We ran HSE06@PBE on pyrite-type RuS2(110) (7.9 Å thick film) and found that its computed smallest direct gap is 0.617 eV. In experiments on bulk RuS2 (Pa-3), the smallest direct gap is 1.85 eV.

When an isolated sheet of Ge2PtS2Te2 [#12] (N = 3 layers) is calculated with r2SCAN+D3(BJ), the computed smallest direct gap is 0.759 eV.

We ran HLE16 on the (100) surface of AgCuIn2Se4 [I-42m] (11.8 Å film) and found that its computed smallest direct gap is 0.576 eV. When AgCuIn2Se4 (alloy, I-42d) is measured, the band gap is 1.14 eV (film, optical absorption).

When K2AgVSe4 [#70] is calculated with r2SCAN, the computed smallest direct gap is 1.322 eV.